Calculated properties

Measurements on SrB4O7 (orthorhombic Pmn21) find an optical gap of 10.33 eV (optical absorption edge).
Task: estimate the G0W0 with the Bethe-Salpeter equation (from r2SCAN) result for SrB4O7 (P4_12_12, no. 92) (remark: estimated for the indirect exciton, with the direct one at 10.04 eV).
Answer: calculated G0W0+BSE optical gap 9.69 eV